Calculated properties

We ran SevenNet-l3i5 (machine-learned potential) on Ni5CuAl6 in Cmmm and found that its volume is 12 Å³/atom. When AlAsBSb in No. 160 is calculated with DFT-PBEsol, the volume is 21 Å³/atom. When HfO6RuSr2 in No. 123 is calculated with MACE-MPA-0 (machine-learned potential), the volume is 13 Å³/atom. When S6Sn2Zr in No. 12 is calculated with PET-OMat-S+D3(BJ) (machine-learned potential), the volume is 22 Å³/atom. When zinc-blende tin monocarbide is calculated with DFT (LDA), the volume is 16 Å³/atom. When Co6Pd in No. 12 is calculated with DFT-PBE, the volume is 12 Å³/atom. Experimentally, Sb (R-3m) has a volume of 30.20 Å³/atom (diffraction). When gray antimony (Sb) is calculated with DFT-PBE, the volume is 32 Å³/atom. Experiment gives CdP2 (Pna21) a volume of 23.07 Å³/atom (diffraction). We ran PET-MAD-S 1.6 (machine-learned potential) on CdP2 in Pna21 and found that its volume is 23 Å³/atom.